Computed values

r2SCAN gives triclinic ordered In0.5Ga1.5O3 [P-1, triclinic] a volume per atom of 11.4 Å³ per atom.
r2SCAN predicts that Mg3Rh2Hg [P-3m1] has a volume per atom of 16.1 Å³ per atom.
r²SCAN+U gives cubic F6GdV [Fm-3m, cubic] a volume per atom of 18.0 Å³ per atom.
r2SCAN predicts that hexagonal AlHf3 [P63/mmc, hexagonal] has a volume per atom of 20.3 Å³ per atom.
HSE06+D3 gives tetragonal ordered LiMg0.5Cd0.5P [P-4m2, tetragonal] a volume per atom of 17.2 Å³ per atom.
r²SCAN+rVV10 gives tetragonal CdCl2 (cadmium chloride) [I-42d, tetragonal] a volume per atom of 28.1 Å³ per atom. As measured, CdCl2 (R-3m) has a volume of 24.94 Å³/atom (diffraction).
r²SCAN+U gives LaGd15Cu16O48 [R32] a volume per atom of 10.9 Å³ per atom.
r²SCAN+rVV10 gives monoclinic O9S2W [P21/c, monoclinic] a volume per atom of 13.6 Å³ per atom. As measured, O9S2W (P21/c) has a volume of 13.77 Å³/atom (153 K, diffraction).